DFT (r2SCAN) gives tetragonal palladium(II) sulfide a formation energy of -0.5 eV/atom. In experiments on it, the formation enthalpy is -18 kcal/mol, or -0.39 eV/atom (298 K).

DFT (r2SCAN) gives Ga₃Pr₃Ge₂O₁₀S₃ [P-62c, hexagonal] a formation energy of -2.3 eV/atom.

RPA gives praseodymium dihydride (PrH₂) [Fm-3m, cubic] (at the r²SCAN equilibrium geometry) a formation energy of -0.6 eV/atom. Experimentally, it has a formation enthalpy of -200 kJ/mol (single crystal, 298 K).

vdW-DF-cx gives calcium metavanadate (CaV₂O₆) [C2/m, monoclinic] a formation energy of -2.7 eV/atom. Experiment gives it a formation enthalpy of -2329 kJ/mol (298 K, Kubaschewski's thermochemical tables).

vdW-DF-cx gives schreibersite (triiron phosphide) a formation energy of -0.4 eV/atom. When it is measured, the formation enthalpy is -39 kcal/mol (298 K).

r²SCANh predicts that fluorite-type cobalt disilicide [Fm-3m, cubic] has a formation energy of -0.3 eV/atom. In experiments on it, the formation enthalpy is -24.6 kcal/mol (298 K).

DFT (PBE) predicts that sodium β-alumina (NaAl₁₁O₁₇) [P6₃/mmc, hexagonal] has a formation energy of -2.9 eV/atom.

r²SCAN+rVV10, corrected for spin-orbit coupling predicts that rock-salt lithium iodide has a formation energy of -1.4 eV/atom. Measurements on it find a formation enthalpy of -64.8 kcal/mol (single crystal, 298 K).

vdW-DF3-opt2 predicts that dilead trioxide (Pb₂O₃) [P2₁/c, monoclinic] has a formation energy of -1.1 eV/atom. In the lab, it shows a formation enthalpy of -491.7 kJ/mol (298 K).

optB88-vdW predicts that CeSi [Pnma] has a formation energy of -0.6 eV/atom.

vdW-DF2 predicts that CuF [F-43m] has a formation energy of -1.2 eV/atom.

MS2 gives RbPSe₆ [Pca2₁, orthorhombic] a formation energy of -0.4 eV/atom.

MS2 gives Co2B [I4/mcm] a formation energy of -0.1 eV/atom.

r²SCANh predicts that hexagonal AlCe₃ has a formation energy of -0.3 eV/atom. Measurements on it find a formation enthalpy of -110 kJ/mol (give or take 0.02, at 300 K, by direct isoperibol calorimetry).

r²SCANh predicts that W₅B₂₁ (tungsten boride) [P6₃/m, hexagonal] has a formation energy of -0.2 eV/atom.

revPBE predicts that TlCuSe2 [I-42d] has a formation energy of -0.2 eV/atom. In experiments on TlCuSe2 (I-42d), the formation enthalpy is -97.91 kJ/mol (298 K, EMF with Cu4RbCl3I2 solid electrolyte).

revPBE+D3 gives CdK₃B₅O₁₀ [P2₁/c, monoclinic] a formation energy of -2.2 eV/atom.

DFT-LDA gives alpha-lithium iodate a formation energy of -1.2 eV/atom. In experiments on LiIO3 (P63), the formation enthalpy is -503 kJ/mol (298 K).

PET-MAD (a learned potential that was trained on r²SCAN), at its own relaxed structure and not DFT's gives rock-salt LiCl [Fm-3m] a formation energy of -2.1 eV/atom. In the lab, it shows a formation enthalpy of -408.4 kJ/mol, or -2.116 eV/atom (cubic, 298 K).

PBE+D3 gives C15 Co₂Ta [Fd-3m, cubic] a formation energy of -0.3 eV/atom.

r²SCAN+D4 predicts that Al₂Mn₃Si₃O₁₂ [Ia-3d, cubic] has a formation energy of -2.9 eV/atom. Measurements on it find a formation enthalpy of -5686.9 kJ/mol (spessartine, 298 K).

PBE0 gives cubic barium difluoride [Fm-3m, cubic] a formation energy of -4.1 eV/atom. Measurements on it find a formation enthalpy of -1200 kJ/mol (298 K).

MACE-MPA-0 (a learned potential that was trained on PBE), at its own relaxed structure and not DFT's predicts that intermetallic CeRh₃ [Pm-3m, cubic] has a formation energy of -0.6 eV/atom.

DFT (r2SCAN) gives BaCuSeF [P4/nmm] a formation energy of -2.3 eV/atom.

DFT (r2SCAN) gives Cs₂PdSe₈ (cesium palladium selenide) [I4₁/acd, tetragonal] a formation energy of -0.6 eV/atom.

B3LYP gives full-Heusler FeCo₂Ge a formation energy of -0.2 eV/atom. In the lab, FeCo2Ge (Fm-3m) shows a formation enthalpy of -46.39 kJ/mol (powder, 298 K, high-temperature direct synthesis calorimetry).

DFT (r2SCAN) predicts that L12 Pd₃Lu has a formation energy of -0.9 eV/atom.

r²SCAN-L gives NdIr2 [Fd-3m] a formation energy of -0.8 eV/atom. When it is measured, the formation enthalpy is -202.8 kJ/mol (powder, direct synthesis calorimetry).

MS2 gives MgB4 [Pnma] a formation energy of -0.1 eV/atom. As measured, it has a formation enthalpy of -105.1 kJ/mol (298 K).

DFT (PBEsol) gives Cr₅B₃ (chromium boride) [I4/mcm, tetragonal] a formation energy of -0.5 eV/atom. As measured, it has a formation enthalpy of -248.9 kJ/mol, or -0.3225 eV/atom (tetragonal, 298 K).

DFT (r2SCAN) gives Al₂Co₃Si₃O₁₂ garnet a formation energy of -2.5 eV/atom.

PBE+D3 gives rock-salt calcium monotelluride [Fm-3m, cubic] a formation energy of -1.7 eV/atom. As measured, CaTe (Fm-3m) has a formation enthalpy of -263.6 kJ/mol (B1, 298.15 K).